When Co4Ni3Pd intermetallic (space group P4/mmm) is calculated with DFT-r2SCAN, the atomic volume is 11.3 Å³ per atom. We ran DFT-r2SCAN on NbGa3B2 (niobium gallium boride) (space group P-3m1) and found that its atomic volume is 14.2 Å³ per atom. When iron(II,III) oxide (space group C2/m) is calculated with r2SCAN+U, the atomic volume is 10.9 Å³ per atom. In experiments on Fe3O4 (Fd-3m), the volume is 10.58 Å³/atom (293 K, diffraction). We ran DFT-r2SCAN on LiHgPb2 intermetallic (space group P4/mmm) and found that its atomic volume is 24.8 Å³ per atom. We ran DFT-r2SCAN on Mg2Ti3 intermetallic (space group P-3m1) and found that its atomic volume is 19.0 Å³ per atom. When Li3NbO3 (space group P63/mmc) is calculated with DFT-r2SCAN, the atomic volume is 12.2 Å³ per atom. We ran r2SCAN+rVV10 on MgSnO (magnesium tin oxide) (space group Pmmm) and found that its atomic volume is 15.3 Å³ per atom. We ran DFT-r2SCAN on MgAu3Al5 intermetallic (space group Imm2) and found that its atomic volume is 18.6 Å³ per atom. We ran DFT-r2SCAN on RuSi2O6 (space group P2_1/c) and found that its atomic volume is 12.4 Å³ per atom. We ran DFT-r2SCAN on LiSc4AlS8 (space group F-43m) and found that its atomic volume is 20.7 Å³ per atom. We ran DFT-r2SCAN on PmUSn3 intermetallic (space group P-1) and found that its atomic volume is 27.3 Å³ per atom. We ran DFT-r2SCAN on Li3Te2 (lithium telluride) (space group C2) and found that its atomic volume is 24.6 Å³ per atom. When MnRuO3(SO4) (space group P-1) is calculated with r2SCAN+U+rVV10, the atomic volume is 11.6 Å³ per atom. When YScO2(O2) (space group P-1) is calculated with DFT-r2SCAN, the atomic volume is 11.7 Å³ per atom. We ran DFT-r2SCAN on Ga2B (gallium boride) (space group I4/mmm) and found that its atomic volume is 15.4 Å³ per atom. We ran DFT-r2SCAN on ScRu3Au intermetallic (space group Cm) and found that its atomic volume is 15.4 Å³ per atom.